## geikielite (magnesium titanium trioxide) in No. 148
DFT-LDA results
calculated band gap: 3.5 eV
measured: band gap 3.7 eV (geikielite)

## CaTe, (110) film, about 9 Å thick, with Zn for the outermost Ca
HSE results
remark: doubtful: the step to a band edge, which was taken from another method's bands, may not hold here
calculated band gap: 0.8 eV

## WSeTe in No. 186, isolated sheet, 1L nanosheet
HSE06@PBE results
calculated band gap: 1.7 eV

## Tl2AlInSe4 in No. 121, (100) surface, 12.0 Å thick layer
HSE06@PBE results
calculated band gap: 1.4 eV

## SrRu2As2 in No. 139, (100) surface, 8.3 Å thick layer
r2SCAN+SOC results
calculated band gap: 0.0 eV
measured: bulk SrRu2As2 (I4/mmm): band gap 0 eV (a metal, no gap)

## hexagonal zinc monosulfide, (10-10) surface, 6.7 Å thick layer
GLLB-SC results
calculated band gap: 4.1 eV
measured: bulk ZnS (2H, P63mc): band gap 3.91 eV (2 K, gap at Gamma)

## CdO (cadmium monoxide), (110)-oriented slab, approximately 8 Å thick, with Hg on the outermost Cd sites
r2SCAN+D3(BJ) results
calculated band gap: 0.0 eV

## CdSnPAs in No. 160
GGA-PBEsol results
calculated band gap: 0.0 eV

## GaP (gallium monophosphide) in No. 166, (11-20) surface, 3.9 Å thick layer
PBE0@PBE results
calculated band gap: 2.1 eV
measured: bulk GaP (phase not stated): band gap 2.2 eV (indirect (apparently), absorption edge, optical absorption)

## insoluble anhydrite (anhydrous calcium sulfate), (100) surface, 7.0 Å thick layer
DFT-LDA results
calculated band gap: 5.6 eV

## Na5LiC6 in No. 44, (010) surface, 18.2 Å thick layer
WC results
calculated band gap: 3.3 eV

## ordered ZnTe0.75Se0.25 in No. 215
GGA-PBEsol results
calculated band gap: 1.0 eV

## LiAg4Cl5 in No. 2
GGA-PBE results
calculated band gap: 1.4 eV

## MoP (molybdenum monophosphide) in No. 187, (11-20) surface, 4.8 Å thick layer
RPBE results
calculated band gap: 0.0 eV
measured: bulk MoP (P-6m2): band gap 0 eV (a metal, no gap)

## KMgAs in P63mc, (11-20) surface, 6.7 Å film
HSE06@PBE results
calculated band gap: 1.3 eV

## CdCl2 (cadmium dichloride) in No. 164
vdW-DF-C09 results
calculated band gap: 3.6 eV
measured: CdCl2 (R-3m): band gap 6.4 eV (single crystal, near-normal-incidence reflectance)

## BiSbSe3 in No. 9, (010) surface, 14.9 Å thick layer
rSCAN results
calculated band gap: 0.9 eV

## Bi3SbTe6 in Cm, sheet, 1 layer
HSEsol results
calculated band gap: 1.3 eV

## MgCdZn3S5 in No. 160, (11-20) surface, 3.8 Å thick layer
r²SCAN results
calculated band gap: 3.1 eV

## Pb3Si3N8 in No. 174
r²SCAN results
calculated band gap: 0.2 eV

## ordered Al0.6Ga0.4P in No. 119
GGA-PBE results
calculated band gap: 1.6 eV

## zinc-blende tin monocarbide
GW (G₀W₀@PBE) results
calculated band gap: 1.1 eV

## WO3 in P21/c
B3LYP results
calculated band gap: 3.3 eV
measured: WO3 (phase not stated): band gap 2.8 eV (indirect, approximate)

## ordered As2S1.5Se1.5, isolated sheet
HSE06@PBE results
calculated band gap: 1.5 eV

## α-PbO2-type germanium(IV) oxide, (001) surface, 4.8 Å thick layer
GGA-PBE results
calculated band gap: 2.9 eV
measured: bulk GeO2 (rutile, P42/mnm): band gap 4.68 eV (10 K, optical absorption)

## TiWO5 in Pmn21, (100) surface, 5.7 Å film
DFT-LDA results
calculated band gap: 1.7 eV

## BiSbSTe2 in No. 6
PBE0@PBE results
calculated band gap: 1.1 eV

## ordered In0.5Ga0.5Se in No. 186, isolated sheet, 2-layer
HSE06@PBE results
calculated band gap: 1.7 eV

## ScNbO4 in Pc
HSE results
calculated band gap: 4.1 eV
measured: ScNbO4 (monoclinic wolframite-type, P2/c): band gap 4.8 eV (powder, UV-vis diffuse reflectance)

## Al5GaPAs2Sb3 in Pm
HSE results
calculated band gap: 1.2 eV

## BC8 elemental silicon, (110) surface, 4.7 Å thick hydrogen-passivated film
HSE results
calculated band gap: 2.8 eV
measured: bulk Si (Ia-3): band gap 0.03 eV (far-infrared transmission)

## Hg3Bi2S2Cl8 in No. 12
r2SCAN0+D4 results
calculated band gap: 5.0 eV
measured: band gap 3.26 eV (optical measurement)